{"compound": "Nb6Li5O18", "space_group": "P1", "method": "r2SCAN", "K_0 [GPa]": 106}
{"compound": "Ir8Cu8Sr15LiO48", "space_group": "P1", "method": "r²SCAN+U", "ρ [g/cm^3]": 7.01, "E_hull (compound itself excluded from the hull) [meV atom⁻¹]": 16, "total density of states (TDOS) at E_F [per eV per atom]": 0.12}
{"compound": "Zn3Ti3N", "space_group": "Fd-3m", "method": "r2SCAN", "ρ [g/cm^3]": 6.34, "E_hull (compound itself excluded from the hull) [meV atom⁻¹]": -11, "atomization energy per atom [eV/atom]": 4.13, "total density of states (TDOS) at E_F [per eV per atom]": 0.60}
{"compound": "ordered Mg0.25Zn0.75Te", "space_group": "I-42m", "method": "r2SCAN", "ion-clamped dielectric constant (r²SCAN)": 6.99}
{"compound": "spinel CdAl2O4", "space_group": "Fd-3m", "method": "an optimally tuned hybrid with spin-orbit coupling", "computed band gap [eV]": 5.70}
{"compound": "GaHg3Mg4", "space_group": "P4/mmm", "system": "(110) surface", "method": "the study of adsorption in HSE06+D4 (starting from r²SCAN's structures)", "HSE06-D4 E_ad of Cl [eV]": -1.71}
{"compound": "ZnNiGd", "space_group": "Pnma", "method": "r2SCAN", "remark": "the magnetic order is undecided", "total magnetic moment per atom [μB per atom]": 0.00}
{"compound": "Na2SO3", "space_group": "P-3", "measured": "volume 13.10 Å³/atom (diffraction)", "method": "r²SCAN+rVV10", "average volume per atom [Å³ per atom]": 12.7}
{"compound": "ordered MgSe0.2S0.8", "space_group": "I4/mmm", "method": "r²SCAN+rVV10", "average volume per atom [Å³ per atom]": 18.0}
{"compound": "AlRh5Mn6", "space_group": "Cmmm", "method": "r2SCAN", "formation energy of the most stable exchange antisite pair [eV]": 0.06}
{"compound": "FeGa4", "space_group": "Im-3m", "method": "the RPA on formation and cohesion (on r²SCAN's orbitals)", "formation energy in the random phase approximation [eV/atom]": -0.14, "RPA cohesive energy [eV/atom]": 3.16}
{"compound": "Fe2Ca2O7", "space_group": "Fd-3m", "method": "r²SCAN, for its lowest face", "surface energy [J m⁻²]": 0.91, "Φ [eV]": 5.91}
{"compound": "Al2NpGe", "space_group": "P4/mmm", "system": "(001) surface", "method": "r2SCAN", "ΔE_F* (r2SCAN) [eV]": -2.274}
{"compound": "BeSnAsP", "space_group": "Cc", "method": "r2SCAN", "ρ [g/cm^3]": 4.61, "E_hull (compound itself excluded from the hull) [meV atom⁻¹]": 5, "atomization energy per atom [eV/atom]": 3.60}
{"compound": "L12 Pt3Sn", "space_group": "Pm-3m", "system": "neutral Pt vacancy", "method": "LDA", "net magnetic moment of the vacancy supercell relative to the pristine supercell [Bohr magnetons]": 0.00}
{"compound": "NbGdNaKO5", "space_group": "P4/nmm", "system": "(111) surface", "method": "r2SCAN", "specific surface energy [J m⁻²]": 0.69}
{"compound": "Al2Mn", "space_group": "I4/mmm", "method": "PBEsol", "average volume per atom [Å³ per atom]": 13.0}
{"compound": "Ti3MnSr4O12", "space_group": "Im-3m", "method": "r2SCAN", "largest atomic magnetic moment [Bohr magnetons]": 2.46, "μ_0M_s [T]": 0.00, "energy advantage of parallel spin alignment over the best alternative arrangement [meV per magnetic atom]": -3}
{"compound": "GeTeS", "space_group": "P2_1/c", "method": "r²SCAN+rVV10", "total magnetic moment per atom [μB per atom]": 0.00}
{"compound": "AgSbTe", "space_group": "C2/m", "method": "r²SCAN+rVV10", "average volume per atom [Å³ per atom]": 30.5}
{"compound": "CuNi6Co", "space_group": "R-3m", "method": "r2SCAN", "remark": "the magnetic order is undecided", "largest atomic magnetic moment [Bohr magnetons]": 1.98, "μ_0M_s [T]": 0.82, "magnitude of the spin polarisation of the Fermi-level density of states [%]": 75, "energy advantage of parallel spin alignment over the best alternative arrangement [meV per magnetic atom]": 1}
{"compound": "Au4Cu3Mg", "space_group": "I4/mmm", "method": "r2SCAN", "modulus of rigidity [GPa]": 29, "elastic modulus [GPa]": 82}
{"compound": "LaAg5F8", "space_group": "I-4m2", "system": "O on F's site", "method": "the study of a defect in DD-RSH-CAM (with r²SCAN's lattice and size correction)", "depth of the defect donor level below the conduction band edge (DD-RSH-CAM functional) [eV]": 2.74, "DD-RSH-CAM acceptor ionisation energy of the defect, measured from the valence band edge [eV]": 3.52, "DD-RSH-CAM energy separation between the deepest defect level and the nearer of the VBM and CBM [eV]": 2.51}
{"compound": "GaYBa2Te5", "space_group": "Cmc2_1", "method": "HSE06 with spin-orbit coupling where it matters, averaged at 300 K, over all directions", "HSE06 mean hole effective mass m_h* [m₀]": 0.54}